Relaxed structures from a DFT study of Ni on Nb's site in LiNbO3 (R3c)

They can include metastable forms and reference structures, such as a clean host or a free molecule. Learned potentials proposed many of the starting structures, and made any amorphous part.

A periodic cell (Li16Nb15NiO48, charge -2, atomic moments summing to 1 μB), relaxed in r2SCAN with forces of up to 0.30 eV/Å left:
80
Lattice="-5.1376 -8.8986 0 -10.2753 0 0 -5.1376 -2.9662 -9.2559" pbc="T T T"
Li -5.177 -2.959 -9.091
Nb -12.866 -10.379 -8.565
Nb -18.013 -10.396 -8.532
Nb -15.408 -5.902 -8.534
Nb -10.275 -5.932 -8.531
O -14.558 -10.551 -7.685
O -17.307 -8.845 -7.667
O -12.174 -8.82 -7.693
O -14.422 -7.285 -7.664
O -11.953 -6.078 -7.654
O -6.825 -6.124 -7.691
O -9.566 -4.402 -7.66
O -11.847 -2.854 -7.679
O -6.759 -2.805 -7.69
O -9.366 -10.636 -7.579
O -9.307 -7.309 -7.649
O -14.822 -4.379 -7.561
Li -15.418 -8.897 -6.956
Li -10.324 -9.028 -6.898
Li -12.942 -4.363 -6.879
Li -7.583 -4.396 -6.909
Ni -5.143 -2.958 -6.362
Nb -12.842 -7.418 -6.241
Nb -7.708 -7.416 -6.235
Nb -10.27 -2.97 -6.235
O -10.884 -10.369 -5.356
O -16.107 -10.325 -5.352
O -13.832 -8.796 -5.364
O -16.293 -7.584 -5.361
O -11.166 -7.628 -5.374
O -8.372 -5.873 -5.369
O -11.228 -4.342 -5.361
O -6.138 -4.227 -5.36
O -8.653 -8.78 -5.336
O -13.529 -5.917 -5.324
O -13.678 -3.202 -5.322
O -8.611 -3.106 -5.34
Li -5.139 -5.85 -4.706
Li -12.876 -1.522 -4.673
Li -7.644 -1.508 -4.7
Li -10.271 -5.948 -4.567
Nb -10.3 -9.014 -3.99
Nb -7.594 -4.416 -3.991
Nb -12.907 -4.341 -3.989
Nb -15.407 -8.896 -3.918
O -9.624 -7.417 -3.076
O -11.818 -5.782 -3.07
O -6.677 -5.824 -3.062
O -9.314 -4.64 -3.076
O -11.974 -9.091 -3.049
O -6.804 -9.055 -3.031
O -14.705 -7.379 -3.021
O -4.234 -4.633 -2.997
O -12.123 -2.888 -3.006
O -7.017 -2.901 -2.994
O -9.301 -1.368 -3.022
O -4.131 -1.389 -3.017
Li -12.796 -7.362 -2.336
Li -7.772 -7.394 -2.333
Li -10.246 -3.03 -2.317
Li -5.132 -2.973 -2.293
Nb -10.308 -5.933 -1.701
Nb -5.153 -5.938 -1.614
Nb -7.708 -1.462 -1.606
Nb -2.555 -1.488 -1.606
O -8.61 -6.138 -0.784
O -8.409 -8.855 -0.735
O -13.556 -8.849 -0.694
O -11.302 -7.279 -0.742
O -6.125 -7.3 -0.725
O -13.766 -6.121 -0.681
O -10.923 -4.381 -0.733
O -5.829 -4.393 -0.717
O -8.69 -2.819 -0.692
O -3.553 -2.848 -0.714
O -6.034 -1.651 -0.712
O -11.164 -1.637 -0.691
Li -10.297 -8.853 -0.011
Li -12.808 -4.465 -0.016
Li -7.749 -4.486 -0.023
